First-principles data

| Crystal | Symmetry | System | Theory | Remark | Result | lab value |
|---|---|---|---|---|---|---|
| CdZnSSe | P3m1 | +1.2% uniaxial deformation along [0001] | HSEsol | - | theoretical Eg 1.5 eV | Cd0.5Zn0.5S0.5Se0.5 (wurtzite, P63mc): band gap 2.43 eV (film, 300 K, optical transmission) |
| YGaInN3 | P3m1 | - | MACE-MPA-0 (machine-learned potential) | - | E_form -0.4 eV per atom | - |
| NaCsGeCl6 | F-43m | - | PBEsol | doubtful | mh* (harmonic average over directions) 1.898 mₑ | - |
| Na2CoNiO4 | P-3m1 | - | PW91 | doubtful: it includes the strain energy of another functional's geometry | E_form -1.3 eV per atom | - |
| caesium lead triiodide | Pm-3m | - | PBEsol | - | atomic volume 49 Å3/atom | CsPbI3 (Pnma): volume 44.39 Å³/atom (293 K, diffraction) |
| MgBe2P2 | P-3m1 | in the MgBe2As2 lattice | HSE06@PBE | - | theoretical Eg 1.5 eV | - |
| Sn2Ge2SeTe3 | Cm | - | PBE | - | atomic volume 30 Å3/atom | - |
| Zn3SeTe2 | Imm2 | - | PBE | - | mh* (harmonic average over directions) 0.181 mₑ; arithmetic mean of the Voigt and Reuss shear moduli 23.68 GPa; Hill-averaged Young's modulus 60.82 GPa; Poisson's ratio (Hill) 0.284; aggregate compressional wave velocity VP 3.833 km s⁻¹ | - |
| NbMoSe3S | P3m1 | +1.5% (0001) biaxial strain | r²SCAN+rVV10 | - | theoretical Eg 0.0 eV | - |
| elemental gallium | Cmce | pressure: 2 GPa | PBE | without LO-TO splitting | highest Γ-point phonon frequency 235 cm^-1 | Ga (Cmce) at ambient pressure: highest zone-centre phonon 246 cm⁻¹ (Raman scattering) |
| BaSrRu2O6 | Imm2 | -1.5% uniaxial deformation along [010] | PBEsol | - | atomic volume 12 Å3/atom | - |
| Ta3NbO10 | Amm2 | - | PBE0@PBE | - | theoretical min. direct gap 5.344 eV | - |
| ordered HfS1.75Se0.25 | R3m | - | PBE | - | E_form -1.5 eV per atom | - |
| ordered Sn0.5Si0.5O2 | P2_1 | +1% (010) biaxial strain | PBEsol | - | atomic volume 15 Å3/atom | - |
| lithium niobite | P6_3/mmc | +2% (0001) biaxial strain | LDA | - | mh* (harmonic average over directions) 0.579 mₑ | - |
| AgBiSeTe | R3m | - | PBEsol | - | E_form -0.1 eV per atom | - |